MgZn3O4 [Pm-3m]; MACE-MPA-0+D3(BJ) (machine-learned potential); excess enthalpy over a mechanical mixture of Fm-3m ZnO and Fm-3m MgO -3.842 meV/atom
Mg2In3AlO8 [R-3m]; optB88-vdW; electron band mass 0.27 m_e
FeB-type hafnium monosilicide [Pnma], (100) face, 13.7 Å thick film; PBEsol; surface energy 2.7 J m⁻²
tungsten (W), thin (110)-oriented layer, with a thickness of about 11 Å; PBEsol; density of states within about 0.2 eV of the Fermi energy 0.688 states/eV per atom
WMoSe4 [Pmmn]; PBE+D3(BJ); volume per atom 20 Å³ per atom
Ni2SSe [P-6m2]; PBE; elastic stiffness c13 95.37 GPa; elastic stiffness c33 180.8 GPa; elastic stiffness c44 3.37 GPa; Hill-averaged Poisson ratio 0.452
Ti2VCN2 [P-3m1], Nb_V center, 1/4 substitution; PBE; density of states within about 0.4 eV of the Fermi energy 0.464 states/eV per atom; spin polarization near the Fermi level 1.09 %; total spin moment per cell 0.223 μ_B; maximum atom-resolved spin moment 0.079 μ_B
Ru [Fm-3m], neutral Ru interstitial, 36-atom cell, from the pure elements; PET-OMAD-S (machine-learned potential); energy of formation 6.8 eV
hexagonal-diamond germanium [P63/mmc]; PET-OMAD-S (machine-learned potential); volume per atom 23 Å³ per atom; vs measured: Ge (Fd-3m): volume = 22.63 Å³/atom (diffraction)
lithium zinc nitride (LiZnN) [F-43m], (110) face, 5.2 Å thick film; HSE06@PBE; VBM depth below vacuum 5.0 eV
platinum disulfide (PtS2) [P-3m1], nanosheet, 2 ML; PBE+D3(BJ); conduction band minimum below the vacuum level 4.7 eV
Mg2CoRhNi4C2 [I4/mmm]; PBEsol; formation energy -0.2 eV per atom